We ran DFT-PBEsol on GeHfRu (P6̄2m) and found that its atomic volume is 15.9 A^3/atom.
When CsNaO₄Os (I4̄) (+1% uniaxial strain parallel to [001]) is calculated with DFT-PBEsol, the atomic volume is 23.1 A^3/atom.
When TiPtSi (P-62m) is calculated with PET-OMat-S (machine-learned potential), the atomic volume is 15.0 A^3/atom.
We ran DFT-PBEsol on AuCuPd₄ (C2/m) and found that its atomic volume is 14.6 A^3/atom.
When L12 Al₃Pu (biaxially strained by +4.5% in the (001) plane) is calculated with mBEEF, the atomic volume is 19.5 A^3/atom.
We ran SevenNet-0 (machine-learned potential) on epsilon-Co₃N and found that its atomic volume is 9.8 A^3/atom.
When NiPdPt₂Si₄ (Pm) is calculated with DFT-PBEsol, the atomic volume is 14.1 A^3/atom.
When Al₄GaSiY₂ (Amm2) (biaxially strained by +1.5% in the (001) plane) is calculated with DFT-PBEsol, the atomic volume is 18.8 A^3/atom.
We ran SOGGA on Cd₂Se₃Te₂Zn₃ (R3m) (at 2 GPa) and found that its atomic volume is 25.7 A^3/atom.
When Fe₄GaIn₃Ir₈ (Pm3̄m) is calculated with MACE-MPA-0 (machine-learned potential), the atomic volume is 15.2 A^3/atom.
When CoAgAl5 (R3m) is calculated with DFT-PBEsol, the atomic volume is 15.0 A^3/atom.
In the lab, O3W (P4/nmm) shows a volume of 13.83 Å³/atom (diffraction). When tetragonal O₃W (P4/nmm) is calculated with N12-SX, the atomic volume is 13.9 A^3/atom.